DFT results

D022 vanadium trialuminide (I4/mmm) by r2SCAN meta-GGA → near-Fermi-level density of states (DOS, window half-width ≈ 0.2 eV) 0.157 states/eV per atom, mean magnitude of the group velocity on the Fermi surface 2.247 10⁵ m/s
cubic MgAg2Zn (Fm-3m) by DFT (PBEsol) (remark: without LO-TO splitting) → highest phonon wavenumber at q = 0 (without LO–TO splitting) 248 cm⁻¹
α-hexaboron monoxide by LAK → CBM effective mass 0.32 m0
α-titanium, at p = 12 GPa by r2SCAN meta-GGA → c-axis resistivity scaling figure of merit (ρ0λ) 9.503 10⁻¹⁶ Ω m²
Ni3Sc2S2 (R-3m) by DFT (PBE) → volume per atom 15.2 A^3/atom
rhombohedral TaAl2B6 (R-3m) by PET-OMAD-S (machine-learned potential) → volume per atom 8.7 A^3/atom
rock salt lithium hydride by DFT-LDA → G_VRH 49.06 GPa, Young's modulus E in the Hill approximation 104.9 GPa, elastic constant C11 101.4 GPa, elastic constant C12 10.23 GPa, elastic constant C44 51.50 GPa [observed: shear modulus = 36 GPa (isotropic average of measured elastic constants), Young's modulus = 77.6 GPa (polycrystal, 298 K, 7Li isotope, ultrasound), C11 = 63.6 GPa (single crystal, ultrasonic sound velocity), C12 = 14.93 GPa (B1, single crystal, 298 K), C44 = 46.2 GPa (NaCl type, single crystal, 298 K, 7Li isotope, ultrasonic)]
trigonal CsRb2I3 (P-3m1) by HSE06@PBE → calculated Eg 4.59 eV
tetragonal zirconium(II) hydride, at p = 10 GPa by DFT (PBEsol) (remark: doubtful) → Debye temperature from elastic constants 429.4 K
rock salt lithium fluoride, at p = 6 GPa by PET-OMAD-S (machine-learned potential) → volume per atom 7.5 A^3/atom [observed: LiF (Fm-3m) at ambient pressure: volume = 8.17 Å³/atom (diffraction)]
orthorhombic HfTiN (Pmn21) by DFT (PBEsol) → resistivity ρ at 300 K 29.8 uOhm cm
TiTaGe2 (P4/mmm) by DFT (PBEsol) → formation enthalpy -0.24 eV per atom